DFT results

LiY$_{3}$Sc$_{4}$Si$_{3}$Te (space group #129) by r²SCAN => computed E$_{gap}$ 0.00 eV
Sc$_{3}$C$_{2}$ (space group #12) by r²SCAN (remark: the magnetic order is undecided) => net spin moment 0.18 μB/atom
Zn$_{4}$Ti$_{3}$Ge$_{3}$O$_{16}$ (space group #155) by r²SCAN => computed E$_{gap}$ 3.63 eV
Ba$_{2}$LaO$_{3}$ (space group #71) by r2SCAN+rVV10 => elongation of the equilibrium crystal shape 1.08, flatness of the crystal's equilibrium form 1.05, percentage of total facet area from the dominant form in the equilibrium morphology 29 %, mean surface energy of the equilibrium morphology 0.65 J m-2, E$_{form}$ (5 nm NP) -2.839 eV per atom, sphericity of the Wulff shape 0.91
(As2H4)(H2S)6(As4S4)4 (space group P-1) by DD-RSH-CAM with r2SCAN's spin-orbit coupling => computed E$_{gap}$ 3.48 eV
Ni2P (space group P-62m) by r²SCAN => mean atomic volume 10.9 Å^3/atom [experiment: volume 11.17 Å³/atom (diffraction)]
Ho14Si3As13 (space group P-6m2) by r²SCAN => bulk modulus 85 GPa
(213)-oriented hafnium dinitride surface (space group #140) by r²SCAN => surface formation energy 1.92 J m-2